MACE-MPA-0 (machine-learned potential) predicts that Ta3HfNbC5 (space group Cm, monoclinic) has a K0 of 271 GPa.

PET-OMAD-S (machine-learned potential) gives ordered ScGa0.5Al0.5Se3 (space group R3, rhombohedral) a K0 of 72 GPa.

PET-OMat-S (machine-learned potential) predicts that YScInN3 (space group C2/m, monoclinic) has a K0 of 161 GPa.

SevenNet-0 (machine-learned potential) gives Ni2Cu3Al5 (space group P4/mmm) (remark: doubtful: it relaxed to a cell whose proportions differ from the given one's by over 8%) a K0 of 117 GPa.

MACE-MPA-0 (machine-learned potential) predicts that ordered Cd0.2Hg0.4Zn0.4Te (space group Imm2, orthorhombic) has a K0 of 37 GPa.

PBEsol predicts that ordered Mg0.75Cd0.25O (space group Pm-3m, cubic) has a K0 of 155 GPa.

PET-OMat-S (machine-learned potential) gives W5Mo2 (space group C2/m, monoclinic) a K0 of 281 GPa.

LDA gives V4ON3 (space group Pm-3m, cubic) a K0 of 351 GPa.

PET-OMAD-S+D3(BJ) (machine-learned potential) predicts that In3Se2S (space group Cm) has a K0 of 34 GPa.

PBEsol+D3 gives InN (space group F-43m) a K0 of 128 GPa. Experimentally, InN (wurtzite, P63mc) has a bulk modulus of 139 GPa (from measured elastic constants).

PBE gives ordered Cd0.5Zn0.5S0.5Se0.5 (space group Pmm2, orthorhombic) a K0 of 55 GPa.

MACE-MPA-0+D3(BJ) (machine-learned potential) gives AlIn2Ga3N6 (space group Cm, monoclinic) a K0 of 155 GPa.

LDA predicts that rock-salt SnSe (space group Fm-3m) has a K0 of 62 GPa. Experiment gives SnSe (alpha-SnSe, GeS type, orthorhombic Pnma) a bulk modulus of 31.1 GPa (synchrotron powder XRD in DAC).

PBE+D3(BJ) predicts that HfSnSe3Te (space group P3m1, trigonal) has a K0 of 34 GPa.

PBEsol gives InBP2 (space group P3m1) a K0 of 88 GPa.

MACE-MPA-0+D3(BJ) (machine-learned potential) gives BiNbO4 (space group P2/c, monoclinic) a K0 of 144 GPa.

PBEsol predicts that ordered Sn0.25Si0.75O2 (space group P2, monoclinic) has a K0 of 272 GPa.

PET-OMat-S (machine-learned potential) gives FeCu (space group P4/mmm) a K0 of 150 GPa.

MACE-MPA-0 (machine-learned potential) gives GaB2P3 (space group Cmc21, orthorhombic) a K0 of 99 GPa.

PBEsol gives zinc-blende GeC a K0 of 186 GPa.

LDA predicts that Li3PSeS3 (space group Cm, monoclinic) has a K0 of 37 GPa.

SevenNet-l3i5 (machine-learned potential) predicts that RbKBr2 (space group P4/mmm) has a K0 of 15 GPa.

PBEsol gives ordered InSb0.75As0.25 (space group P-43m, cubic) a K0 of 45 GPa.

PBE gives CeNi2SiGe (space group I4mm, tetragonal) a K0 of 125 GPa.

Stillinger-Weber (force field) predicts that ordered CdS0.5Te0.5 (space group Pmn21, orthorhombic) has a K0 of 50 GPa.

MACE-MPA-0 (machine-learned potential) predicts that LaSi2NbO8 (space group I-4m2, tetragonal) has a K0 of 163 GPa.

MACE-MPA-0 (machine-learned potential) gives Hg2SSe (space group Pmn21) a K0 of 43 GPa.

PET-MAD-S 1.6 (machine-learned potential) gives YAlSc4In2N8 (space group C2/m, monoclinic) a K0 of 195 GPa.

PBE predicts that fcc In has a K0 of 34 GPa. In experiments on In (I4/mmm), the bulk modulus is 39.6 GPa (isothermal).

PBEsol predicts that ScAlO3 (space group R3c, rhombohedral) has a K0 of 190 GPa. As measured, ScAlO3 (GdFeO3-type perovskite, Pnma) has a bulk modulus of 218 GPa (isothermal, from high-pressure compression).

revPBE+D3(BJ) gives ordered Cs0.5K0.5CdCl3 (space group Fm-3m, cubic) a K0 of 32 GPa.

PET-OMat-S+D3(BJ) (machine-learned potential) gives S (space group P3221, trigonal) a K0 of 15 GPa. In the lab, S (amorphous, glassy) shows a bulk modulus of 7.9 GPa (273 K).